KNa2CuO2 (space group I4mm) by r2SCAN => C33 56.27 GPa, C44 0.35 GPa, Poisson's ratio (Voigt–Reuss–Hill average) 0.421
ScNbB$_{4}$ (space group #191) by WC => C33 440.9 GPa, C44 246.4 GPa, Poisson's ratio (Voigt–Reuss–Hill average) 0.129, speed of sound (longitudinal, polycrystalline) 10.38 km/s, transverse wave speed c$_{T}$ in a polycrystalline solid 6.772 km/s, Debye temperature Θ$_{D}$ from the average sound velocity 1047 K
HgMgTe$_{2}$ (space group #186) by PBE => C33 54.73 GPa, C44 10.15 GPa, Poisson's ratio (Voigt–Reuss–Hill average) 0.339, speed of sound (longitudinal, polycrystalline) 2.994 km/s, transverse wave speed c$_{T}$ in a polycrystalline solid 1.478 km/s, Debye temperature Θ$_{D}$ from the average sound velocity 150.1 K
gallium mononitride (GaN) by PBEsol => C33 381.5 GPa, C44 91.48 GPa, Poisson's ratio (Voigt–Reuss–Hill average) 0.261, empirical Vickers hardness estimate 16.18 GPa, speed of sound (longitudinal, polycrystalline) 7.365 km/s, transverse wave speed c$_{T}$ in a polycrystalline solid 4.187 km/s [measured: C33 379 GPa (wurtzite), C44 101 GPa (wurtzite), Poisson's ratio 0.183 (298 K), microindentation hardness 10.2 GPa (wurtzite), longitudinal speed of sound 7.8 km/s (from the single-crystal elastic constants), transverse speed of sound 4.44 km/s (from the single-crystal elastic constants)]